{"compound": "orthorhombic CsHgScTe3", "space_group": "Cmcm, no. 63", "method": "r2SCAN+rVV10", "volume [Å³ per atom]": 34.8}
{"compound": "monoclinic Na2Re3Se6", "space_group": "C2/c, no. 15", "method": "r2SCAN+rVV10", "formation energy [eV per atom]": -0.70}
{"compound": "(101) orthorhombic YCoGe surface", "space_group": "Pnma, no. 62", "method": "r²SCAN", "remark": "on (101), next to Co and Y", "energy of H2O's fragments side by side in r2SCAN [eV]": -2.24}
{"compound": "monoclinic YMg16In7P8N32", "space_group": "Cm, no. 8", "method": "r2SCANh", "volume [Å³ per atom]": 11.9}
{"compound": "NdAg3Te3", "space_group": "R-3", "method": "r2SCAN+rVV10", "formation energy [eV per atom]": -0.67}
{"compound": "cubic In3AlP4", "space_group": "P-43m, no. 215", "method": "r²SCAN", "formation energy [eV per atom]": -0.46}
{"compound": "YMoC2", "space_group": "Pnma", "system": "(101) surface", "method": "GGA-PBEsol", "surface energy [J/m²]": 1.78}
{"compound": "orthorhombic Ag2AsSe3", "space_group": "Imm2, no. 44", "method": "r2SCAN+rVV10", "volume [Å³ per atom]": 25.2}
{"compound": "(10-10) 2H-SrNiO3 surface", "method": "HSE06, as a correction to r2SCAN+U+rVV10", "remark": "the crystal distorts in a learned potential", "ionisation energy by HSE06 [eV]": 5.53, "electron affinity by HSE06 at the most stable face [eV]": 2.50}
{"compound": "Ti3InN", "space_group": "Pm-3m", "method": "r²SCAN", "largest atomic moment [μB]": 0.39, "magnetisation [T]": 0.00, "size of the spin polarisation at Fermi level [%]": 0.00, "lead of parallel spins over the best other order [meV per magnetic atom]": -8.2}
{"compound": "(100) tetragonal BiScO4 surface", "space_group": "I41md, no. 109", "method": "r²SCAN", "remark": "may be polar", "surface energy [J/m²]": 1.24}
{"compound": "orthorhombic Ag7FeCr8Zr8S32", "space_group": "Fmm2, no. 42", "method": "r²SCAN", "volume [Å³ per atom]": 20.4}
{"compound": "Mn2CoGe", "space_group": "Imm2", "system": "(011) surface", "method": "r²SCAN", "surface energy [J/m²]": 1.71}
{"compound": "orthorhombic Sr2SnO4", "space_group": "Cmce, no. 64", "method": "HSE", "formation energy [eV per atom]": -2.43}
{"compound": "orthorhombic Th2S3", "space_group": "Pnma, no. 62", "method": "r2SCAN+rVV10", "bulk modulus [GPa]": 103}
{"compound": "rhombohedral PdS", "space_group": "R-3m, no. 166", "method": "vdW-DF-cx", "density [g/cm³]": 6.75, "energy above competing phases [meV/atom]": 218, "states at Fermi level [per eV per atom]": 0.57, "expt.": "PdS (tetragonal, P42/m): density = 6.7 g/cm³ (298 K)"}
{"compound": "cubic Sr4MgFe3O12", "space_group": "Im-3m, no. 229", "method": "r²SCAN", "bulk modulus [GPa]": 151}
{"compound": "cubic Li2MgZn", "space_group": "F-43m, no. 216", "method": "r²SCAN", "bulk modulus [GPa]": 34}
{"compound": "orthorhombic Sr2La2O5", "space_group": "Cmcm, no. 63", "method": "r2SCAN, of the electrons alone, at long wavelengths", "birefringence": 0.073, "refractive index": 1.965}
{"compound": "orthorhombic MgSn2O3", "space_group": "Pnma, no. 62", "method": "HSEsol", "magnetic moment [μB per atom]": 0.00}
{"compound": "NaFeO2", "space_group": "Pna21", "method": "r2SCAN+U", "magnetic moment [μB per atom]": 0.00, "expt.": "NaFeO2 (R-3m): saturation moment per atom = 1.25 μB (in a saturating field, pulsed-field magnetization to 25 T)"}
{"compound": "trigonal RbK2GdV2O8", "space_group": "P-3m1, no. 164", "method": "r2SCAN+U", "calculated least direct gap [eV]": 3.87, "calculated band gap with spin-orbit coupling [eV]": 3.78}
{"compound": "monoclinic Hf36Ge12N12Cl", "space_group": "Pm, no. 6", "system": "spin-paired calculation", "method": "r²SCAN", "calculated band gap [eV]": 0.00}
{"compound": "tetragonal Sr24Ti7SiO40", "space_group": "I-4m2, no. 119", "method": "r2SCANh", "volume [Å³ per atom]": 14.9}